Simulation summary

[DFT-PBEsol] Fe2P-type BaCl₂: lowest optical phonon at the zone centre (negative if imaginary) = 43.65 cm⁻¹, mean electronic relative permittivity = 3.394
[DFT-PBEsol] ordered Ba₀.₅Ca₀.₅ZrO₃ (space group P4/mmm), in the BaSrZr₂O₆ lattice (remark: without LO-TO splitting): top optical phonon = 774 cm-1
[revTPSS] hexagonal close-packed Ni, ferromagnetic (112̄0) planes stacked antiferromagnetically (remark: doubtful: the average over energy may be far from the value at the Fermi level itself, and can even change the other way): density of states within about 0.4 eV of the Fermi level = 2.118 states/eV per atom
[DFT-PBEsol] ordered Zr₀.₅Ti₀.₅O₂ (space group P4̄m2): energy of formation = -3.23 eV/atom; vs experiment: ZrTiO4 (Pbcn): formation enthalpy -2024.1 kJ/mol (298 K)
[DFT-PBE] La₂PtAuAl₆ (space group Cm), P = 2 GPa: volume = 20.4 Å³/atom
[DFT-PBE] vacancy-ordered double perovskite Cs₂PbCl₆ (space group Fm3̄m) (remark: without LO-TO splitting): top optical phonon = 249 cm-1
[DFT-PBEsol] ZrGeO₄ (space group P4̄m2), P = 6 GPa (remark: doubtful): hole mass (harmonic mean over directions) = 1.458 m_e
[DFT-PBEsol] Ti₃Pt₃Ga₂B (space group Amm2): volume = 14.2 Å³/atom
[DFT (LDA)] FeAl (space group Pm-3m): volume = 11.1 Å³/atom; vs experiment: volume 12.32 Å³/atom (diffraction)
[DFT-PBE] AsAl₂BN₄ (space group Pm), -0.75% (001) biaxial strain: volume = 9.7 Å³/atom
[PBE+U] BaNb₂V₂O₁₁ (space group R3̄m): energy of formation = -2.88 eV/atom
[DFT-PBE] Si₂N₂O (space group Cmc2₁): highest zone-centre vibration of the computed cell = 1041 cm⁻¹
[DFT-PBEsol] wurtzite AlSb (space group P6₃mc) (remark: doubtful): mean electronic relative permittivity = 11.68, long-wavelength refractive index (mean over directions) = 3.418; vs experiment: AlSb (F-43m): electronic permittivity 10.24 (300 K), refractive index 3.2 (optical region)
[vdW-DF-C09] L10 PtPd (space group P4/mmm), -1.5% (001) biaxial strain (remark: without LO-TO splitting): top optical phonon = 210 cm-1
[DFT-PBE] Fe8Co7Pd (space group P4/mmm): net moment = 2.17 μB/atom
[DFT-PBEsol] ZrMoN₂ (space group P3̄m1) (remark: without LO-TO splitting): top optical phonon = 572 cm-1